Calculated properties

crystal  space group  theory  remark  result  expt.
LaCu2AlS4  I222  hybrid DFT (HSE06)  -  calculated band gap 1.26 eV  -
MnRhAu2 intermetallic  I-4m2, #119  DFT (r2SCAN)  -  nearest neighbours (Mn–Au) 2.81 Å; nearest neighbours (Mn–Rh) 2.81 Å; nearest neighbours (Rh–Au) 2.81 Å  -
C18H18N8Pd  P-1, #2  r2SCAN+rVV10  -  energy above hull 184 meV/atom; cohesive energy 4.99 eV/atom; density 1.84 g/cm³  -
Ta2Se (tantalum selenide)  C2/m, #12  DFT (r2SCAN)  -  volume 18.5 Å³ per atom  Ta2Se (P4/nmm): volume = 18.67 Å³/atom (diffraction)
Mn6RuRh intermetallic  P4/mmm, #123  DFT (r2SCAN)  -  states at the Fermi level per eV per atom of its element (Mn 3d) 0.33; states at the Fermi level per eV per atom of its element (Ru 4d) 0.38; states at the Fermi level per eV per atom of its element (Rh 4d) 0.24  -
NiPd4Pt2  Cmmm  DFT (r2SCAN)  -  states at Fermi level with spin-orbit coupling 1.05 per eV per atom  -
Rb2Sc2NpS6  C2/m  r2SCAN+rVV10  -  mean Bader charge (Rb) 0.82 e; mean Bader charge (Sc) 1.88 e; mean Bader charge (Np) 2.04 e; mean Bader charge (S) -1.24 e  -
Cs3Mo2I9 (cesium molybdenum iodide)  P63/mmc, #194  r2SCAN+U+rVV10  -  electron density of states mass 2.8 m_e; effective density of conduction states at 300 K 1.2e+20 per cm³; distance to the next conduction band of its spin 0.00 eV; hole mass 2.4 m_e; hole density of states mass 2.0 m_e; effective density of valence states at 300 K 7.2e+19 per cm³  -
SrPdF6 (strontium palladium fluoride)  R-3, #148  r2SCAN shifted to the HSE06 gap  -  refractive index at 589 nm (across c) 1.76; refractive index at 589 nm (along c) 1.86  -
Mg3Si2As4  C2/c, #15  DFT (r2SCAN)  -  nearest neighbours (Si–As) 2.29 Å; nearest neighbours (Mg–As) 2.76 Å  -
Li3Pm2TbSe6 (lithium promethium terbium selenide)  C2/m, #12  DFT (r2SCAN)  -  electron density of states mass 1.1 m_e; effective density of conduction states at 300 K 3e+19 per cm³; distance to the next conduction band 0.53 eV; hole mass 0.75 m_e; hole density of states mass 1.7 m_e; effective density of valence states at 300 K 5.6e+19 per cm³  -
EuAl4  I4/mmm  DFT (r2SCAN)  -  field gradient Vzz (Eu) 3.77 ×10²¹ V/m²; field gradient's asymmetry (Eu) 0.00; quadrupole coupling size (Eu) 82.3 MHz; highest NQR line (Eu) 24.7 MHz  -
Sc6Cu5Ag intermetallic  Cmmm, #65  DFT (r2SCAN)  -  nearest neighbours (Sc–Cu) 2.77 Å; nearest neighbours (Sc–Ag) 2.86 Å  -
CsV2O5 (cesium vanadium oxide)  P21/c, #14  r2SCAN+U  -  bulk modulus 28 GPa  -
Rb3SrMg2Cl9  P-3m1  r2SCAN+SOC  -  valence split off energy 0.065 eV; valence spin splitting 0.00 meV; valence spin splitting coefficient α 0.00 eV Å; conduction spin splitting 0.00 meV; conduction spin splitting coefficient α 0.00 eV Å  -
Zr3CoCu2 intermetallic  Cmmm, #65  DFT (r2SCAN)  -  quadrupole coupling size (Cu) 0.807 MHz; highest NQR line (Cu) 0.429 MHz  -
Mg3Ni2Cu intermetallic  Cmmm, #65  DFT (r2SCAN)  -  unscreened plasma energy of free electrons 6.16 eV; least unscreened plasma energy over polarisations 5.15 eV; lowest plasmon 13.97 eV; plasmonic quality −ε1/ε2 at 633 nm 0.35; sunlight absorbed by an opaque piece 30 %; daylight through a 10 nm film 26 %  -
C16H12N2  P21/c  hybrid DFT (HSE06)  -  calculated band gap 2.95 eV  -
Sc2CuSi2 (scandium copper silicide)  C2/m, #12  DFT (r2SCAN)  -  magnetic moment 0.08 μB per atom  -
brannerite PuTi2O6  -  r2SCAN+U  -  energy above hull 2 meV/atom; density 6.48 g/cm³  -
triclinic copper tungstate  -  DFT (r2SCAN)  -  bulk modulus 118 GPa  bulk modulus = 139 GPa (triclinic cuproscheelite, high-pressure powder x-ray diffraction)
Na2PtO3 (sodium platinum oxide)  Fddd, #70  hybrid DFT (HSE06)  -  calculated band gap 3.28 eV  -
SrAg2In intermetallic  Pnma, #62  DFT (r2SCAN)  -  field gradient Vzz (In) 10.9 ×10²¹ V/m²; field gradient's asymmetry (In) 0.11; quadrupole coupling size (In) 204 MHz; highest NQR line (In) 33.9 MHz  -
KBeP3O9  P212121  DFT (r2SCAN)  -  energy above hull 0.0 meV/atom; cohesive energy 5.37 eV/atom; density 2.44 g/cm³  -
Eu3AlVS7 (europium aluminum vanadium sulfide)  P63, #173  DFT (r2SCAN)  -  mean Bader charge (Eu) 1.74 e; mean Bader charge (Al) 2.36 e; mean Bader charge (V) 1.54 e; mean Bader charge (S) -1.30 e  -
Ba2SnSe3F2  Pnma, #62  r2SCAN+rVV10  -  electrons per atom (filled shells, Se 4p) 4.8; band centre from the valence band top (filled shells, Se 4p) -1.42 eV; electrons per atom (filled shells, F 2p) 5.8; band centre from the valence band top (filled shells, F 2p) -3.95 eV  -
ordered ZrNi2In0.5Ga0.5  P-3m1, #164  DFT (r2SCAN)  metallic, and in good metals electrons carry most of the heat  bulk over shear modulus 2.52; longitudinal sound speed 5.39 km/s; transverse sound speed 2.74 km/s; mean sound speed 3.07 km/s; Debye temperature 370 K; minimum lattice thermal conductivity 0.99 W/(m K)  -
BaLa2P (barium lanthanum phosphide)  R3m, #160  r2SCAN+rVV10  -  magnetic moment 0.00 μB per atom  -
Sc3Au2In2 intermetallic  Cmmm, #65  DFT (r2SCAN)  -  resistivity times mean free path along worst axis 31.5 ×10⁻¹⁶ Ω m²  -
Zr3Ni12Al intermetallic  P4/mmm, #123  DFT (r2SCAN)  -  plasma frequency 2.07 eV; rms Fermi velocity 2.30 ×10⁵ m/s; resistivity times mean free path 37.4 ×10⁻¹⁶ Ω m²; lowest plasma frequency 1.49 eV; highest plasma frequency 2.31 eV; resistivity times mean free path along best axis 30.7 ×10⁻¹⁶ Ω m²  -
C14H16CdN2O6  P21/c, #14  r2SCAN+rVV10  -  elastic constant (C44) 2.5 GPa; elastic constant (C55) 11.4 GPa; elastic constant (C66) 5.9 GPa; elastic constant (C15) 13.4 GPa; elastic constant (C25) 3.5 GPa; elastic constant (C35) 7.2 GPa  -
KLuP2S6  P-1, #2  DFT (r2SCAN)  -  hole mass (at 2° from the normal to the ab plane) 1.3 m_e; hole mass (at 12° from a) 1.6 m_e; hole mass (at 13° from b) 9.3 m_e  -